r2SCAN-L gives CoNiO₂ (space group No. 166) an atomic volume of 9.6 A^3/atom. HSE12s gives Pt7Sn (space group Fm-3m) an atomic volume of 15.6 A^3/atom. MACE-MPA-0 (machine-learned potential) gives GeSi3 (space group I-42d) (-1.5% uniaxial strain along [100]) an atomic volume of 21.0 A^3/atom. DFT (LDA) predicts that Pb₂Hg₂SSeTe₂ (space group No. 35) has an atomic volume of 34.4 A^3/atom. DFT-PBEsol predicts that AcSCl (space group No. 216) has an atomic volume of 28.1 A^3/atom. r2SCAN+rVV10 predicts that NiTiSi (space group No. 12) has an atomic volume of 13.0 A^3/atom. In the lab, NiTiSi (Pnma) shows a volume of 13.19 Å³/atom (diffraction). DFT (r2SCAN) predicts that TiZrGe₂O₈ (space group No. 71) has an atomic volume of 10.5 A^3/atom. r2SCAN+D3(BJ) gives tetragonal CHN (at 3 GPa) an atomic volume of 10.3 A^3/atom. DFT-PBEsol predicts that MgTlO6I (space group P312) has an atomic volume of 12.2 A^3/atom. optB86b-vdW predicts that K2NiF4-type Ca₂SiO₄ (+2% biaxial strain in the (100) plane) has an atomic volume of 11.0 A^3/atom. Experiment gives unstrained Ca2SiO4 (P21/c) a volume of 12.38 Å³/atom (diffraction). DFT (r2SCAN) predicts that Al₂Ga₃N₅ (space group No. 119) (at 2 GPa) has an atomic volume of 10.9 A^3/atom. PET-OMat-S (machine-learned potential) gives Bi₂Sn₂Ca₃Ba (space group No. 69) an atomic volume of 32.4 A^3/atom. DFT-PBEsol gives Sc₂SeS (space group No. 160) an atomic volume of 18.3 A^3/atom. HSE12 predicts that A15 AuTa₃ has an atomic volume of 17.7 A^3/atom. Experimentally, it has a volume of 17.78 Å³/atom (diffraction). DFT-PBEsol predicts that TiSiO₄ (space group No. 65) has an atomic volume of 9.1 A^3/atom. DFT (r2SCAN) predicts that Be₂CaBa₃N₄ (space group No. 38) has an atomic volume of 19.1 A^3/atom. MACE-MPA-0 (machine-learned potential) gives K₂HOCl (space group No. 11) (+1% uniaxial strain along [001]) an atomic volume of 22.1 A^3/atom. PET-OMat-S (machine-learned potential) predicts that GaIn₃PSb₃ (space group No. 160) (at 1 GPa) has an atomic volume of 31.6 A^3/atom. DFT (r2SCAN) gives Ag₅Co (space group No. 65) (remark: not the ground state) an atomic volume of 16.5 A^3/atom. DFT (r2SCAN) predicts that Al₄CdAs₄Te (space group No. 160) has an atomic volume of 24.9 A^3/atom. DFT (r2SCAN) gives HfCdO₃ (space group No. 148) (+0.8% biaxial strain in the (10-10) plane) an atomic volume of 13.3 A^3/atom. AM05 gives ZnMgTe₂ (space group No. 115) an atomic volume of 31.6 A^3/atom. MS-PBEl predicts that SnAuCu (space group No. 139) (+1.5% biaxial strain in the (001) plane) has an atomic volume of 18.0 A^3/atom. DFT (r2SCAN) gives La2NiGaC (space group P4/mmm) an atomic volume of 21.4 A^3/atom. DFT (LDA) gives RhPt2 (space group P-3m1) an atomic volume of 14.3 A^3/atom. r2SCAN+rVV10 gives GeTe (space group No. 166) an atomic volume of 28.4 A^3/atom. In the lab, GeTe (Fm-3m) shows a volume of 27.16 Å³/atom (diffraction). HSEsol predicts that Al₂Co₃Nb (space group No. 123) (at 5 GPa) has an atomic volume of 11.4 A^3/atom. DFT-PBEsol predicts that Pt2Cu (space group P63/mmc) has an atomic volume of 14.0 A^3/atom. PBEsol+D3(BJ) gives hcp Ag an atomic volume of 15.9 A^3/atom. When it is measured, the volume is 17.81 Å³/atom (diffraction). OFR2 gives La₂Mg₃Ba (space group No. 123) an atomic volume of 33.3 A^3/atom. DFT-PBEsol predicts that AgCoSc₂ (space group No. 123) has an atomic volume of 17.0 A^3/atom. DFT-PBEsol gives Al4AsSb3 (space group P-4m2) (+2% uniaxial strain along [100]) an atomic volume of 27.9 A^3/atom.